{"formula": "HCdOCl", "sg": "P63mc, no. 186", "xc": "PBE", "lattice parameter along the a axis [Å]": 3.730, "lattice parameter c [Å]": 10.69, "calculated density [g cm⁻³]": 4.251, "average nearest-neighbor distance [Å]": 1.752, "measured": "a = 3.665 Å (Cd(OH)Cl type (C27))"}
{"formula": "Cr3Si (trichromium silicide)", "sg": "Fm-3m, no. 225", "xc": "PBEsol", "calculated density [g cm⁻³]": 6.807, "average nearest-neighbor distance [Å]": 2.443, "lattice parameter along the a axis [Å]": 5.642, "mean distance d_avg of the 8 nearest atoms from the Cr site [Å]": 2.443, "measured": "Cr3Si (Pm-3n): density 6.54 g/cm³"}
{"formula": "Bi2Cs3", "sg": "C2/c, no. 15", "case": "+1% uniaxial strain along [100]", "xc": "PBE", "density of electronic states g(E) within roughly 0.2 eV on either side of the Fermi level [states/eV per atom]": 1.181}
{"formula": "NbTi7N8", "sg": "C2/m, no. 12", "xc": "PBEsol", "incompressibility [GPa]": 304}
{"formula": "Zr2BaCaO6", "sg": "Amm2, no. 38", "xc": "rigid-ion Morse (force field)", "min. optical phonon freq. at Γ (imag. as negative) [cm⁻¹]": 38.06}
{"formula": "YMoSe3", "sg": "P3m1", "xc": "PBE+D3(BJ)", "ΔHf [eV/atom]": -0.8}
{"formula": "L21 AlFe2Cr", "xc": "WC", "density of electronic states g(E) within roughly 0.2 eV on either side of the Fermi level [states/eV per atom]": 1.157, "mean Fermi speed [10⁵ m/s]": 1.171, "spin polarization near EF [%]": 81.33, "maximum site-projected spin moment [μB]": 0.849}
{"formula": "C", "sg": "P43212", "xc": "PBEsol", "mean atomic volume [Å³ per atom]": 6, "measured": "C (Fd-3m): volume 5.67 Å³/atom (293 K, diffraction)"}
{"formula": "SnGeO4", "sg": "Pmn21, no. 31", "case": "+2% biaxial strain in the (010) plane, other dimensions held", "xc": "vdW-DF-cx", "ΔE vs. the undeformed cell [meV per atom]": 10.64, "direction-averaged in-plane stress σip (positive for tension) [GPa]": 7.387}
{"formula": "NbTi2N3", "sg": "Immm, no. 71", "xc": "PBEsol", "mean atomic volume [Å³ per atom]": 10}
{"formula": "LiMnO2 (lithium manganese(III) oxide)", "sg": "Pmmn, no. 59", "case": "+1.5% biaxial strain in the (010) plane", "xc": "PBEsol", "computed band gap [eV]": 0.8}
{"formula": "AlInN2", "sg": "P3m1, no. 156", "case": "+0.75% uniaxial strain along [0001]", "xc": "PBEsol", "lattice parameter along the a axis [Å]": 3.298, "lattice parameter c [Å]": 5.483, "calculated density [g cm⁻³]": 5.460, "average nearest-neighbor distance [Å]": 1.956, "shortest In–X distance (X in the first shell) [Å]": 2.095, "maximum distance from In to its first-shell neighbors [Å]": 2.180}
{"formula": "GdBaCl5", "sg": "C2/c, no. 15", "xc": "PBE+U", "ΔHf [eV/atom]": -2.9}
{"formula": "InGa5N6", "sg": "Cm, no. 8", "xc": "GFN1-xTB (tight binding)", "mean atomic volume [Å³ per atom]": 14}
{"formula": "SnCe3", "sg": "Pm-3m, no. 221", "case": "on the lattice of La3Sn", "xc": "WC", "density of electronic states g(E) within roughly 0.2 eV on either side of the Fermi level [states/eV per atom]": 3.616, "mean Fermi speed [10⁵ m/s]": 1.176, "spin polarization near EF [%]": 52.79, "maximum site-projected spin moment [μB]": 0.992}
{"formula": "fcc aluminum", "xc": "PBE", "mean atomic volume [Å³ per atom]": 16, "measured": "volume 16.41 Å³/atom (diffraction)"}